Within r2SCAN meta-GGA, thorianite (thorium(IV) oxide) (-2.25% uniaxial strain along [111], other dimensions held) is found to have a strain energy of 7.837 meV atom⁻¹ and a σ_uniaxial (tensile > 0) of -7.401 GPa.

Within r²SCAN+D3(BJ), COS (R3m) (at 1.5 GPa) is found to have a minimum optical phonon frequency ω_min at the Γ point (imaginary modes negative) of 136.4 cm^-1.

Experimentally, ZnTe (F-43m) has a volume of 28.22 Å³/atom (diffraction). Within rev-vdW-DF2, ZnTe (P-3m1) is found to have an atomic volume of 28.5 Å³ per atom.

ScZrTi2Sb2 (#107) was studied in LAK, where its density of states N(E) averaged over approximately E_F ± 0.2 eV equals 0.746 states/eV per atom.

Within r2SCAN meta-GGA, KNa2CdH5 (Immm) is found to have an E_f of -0.15 eV/atom.

In the lab, unstrained MgSiAs2 (I-42d) shows a band gap of 1.83 eV. Within DD-r²SCANH, chalcopyrite magnesium silicon arsenide (+1.6% biaxial strain in the (100) plane) is found to have a computed min. direct gap of 2.039 eV.

Sr2CaPt3Si6 (#12) was studied in HSE06 hybrid DFT, where its E_f equals -0.78 eV/atom.

Within r²SCAN+rVV10, Sc3BiSeTe5 (#8) (+2% biaxial strain in the (100) plane, other dimensions held) (remark: without LO-TO splitting) is found to have a highest Γ-point phonon frequency of 249 cm^-1.

IrZnIn2 (P63/mmc) was studied in DFT (PBEsol), where its elastic stiffness c33 equals 230.7 GPa, its elastic stiffness c44 equals 41.36 GPa, its Poisson's ratio from the Hill-averaged bulk and shear moduli equals 0.350, its longitudinal wave speed c_L in a polycrystal equals 4.092 km s⁻¹, its polycrystalline shear wave velocity equals 1.965 km s⁻¹ and its θ_D from elastic constants equals 250.3 K.

Mg2Cd3SeTe4 (#160) was studied in DFT (PBEsol) (remark: doubtful), where its average high-frequency dielectric constant equals 7.399 and its orientationally averaged refractive index in the long-wavelength limit equals 2.720.

In experiments on unstrained MgSO4 (Pnma), the highest zone-centre phonon is 1256 cm⁻¹ (powder, Raman spectroscopy). Within r2SCAN meta-GGA, MgSO4 (anhydrous magnesium sulfate) (#82) (+0.5% uniaxial strain along [001]) (remark: without LO-TO splitting) is found to have a highest Γ-point phonon frequency of 1125 cm^-1.

B20 PdAl (+2% biaxial strain in the (001) plane) was studied in PET-MAD-S 1.6 (machine-learned potential) (remark: without LO-TO splitting), where its highest Γ-point phonon frequency equals 316 cm^-1.